Computed values

## Bi2Te3-type diindium tritelluride (space group R-3m)
r2SCAN+rVV10, from the Fermi surface results
direction-averaged plasma frequency: 2.40 eV

## zinc selenocyanate (space group I-4)
DD-RSH-CAM with spin-orbit coupling results
calculated bandgap difference (lowest direct − fundamental, DD-RSH-CAM): 0.30 eV

## iron iridium boride (FeIrB4) (space group Pmm2)
DFT (r2SCAN) results
formation energy: -0.12 eV atom⁻¹

## lithium gallium tin selenide (LiGaSnSe4) (space group I-4)
r2SCAN+rVV10 results
formation energy: -0.76 eV atom⁻¹

## beta-yttrium pyrosilicate (space group C2/m)
DFT (r2SCAN) results
ion-clamped dielectric constant: 3.06
frequency of the softest optical mode at the Brillouin-zone center: 111 cm-1
highest optical phonon frequency for q → 0 including the nonanalytic term: 1146 cm-1

## NaCl-type scandium arsenide
r2SCAN+rVV10 results
calculated band gap: 0.00 eV
lab value: band gap 0 eV (metallic, no gap)

## iridium tin arsenide (IrSnAs) (space group Pmn2_1)
DFT (LDA) results
formation energy: -0.33 eV atom⁻¹

## thallium titanium fluoride (Tl2TiF6) (space group P-3m1)
a calculation of effective masses (r2SCAN on HSE06's structure, without spin-orbit coupling) results
lowest hole effective mass in any crystal direction: 1.38 m₀
mh* along the heaviest direction: 3.02 m₀
energy separation to the next band at the valence band maximum: 0.44 eV
minimum energy separation to the next conduction band for states near the CBM: 0.00 eV
minimum VB1–VB2 splitting over states near the VBM: 0.00 eV
larger of mean me* and mean mh* at the r²SCAN level: 16.16 m₀

## erbium scandium oxide (ErSc3O6) (space group I2_12_12_1)
DFT (r2SCAN) results
remark: 4f moments left out
total magnetic moment per atom: 0.00 μB/atom

## Te7O12F4 (space group C2/c)
r2SCAN+rVV10 results
static dielectric constant ε0: 18.6

## lutetium zirconium fluoride (Lu2ZrF10) (space group P2_1)
DFT (r2SCAN) results
formation energy: -4.21 eV atom⁻¹

## tetragonal perovskite PTO
DFT (r2SCAN) results
cell volume per atom: 13.2 Å³ per atom
lab value: volume 12.62 Å³/atom (298 K, diffraction)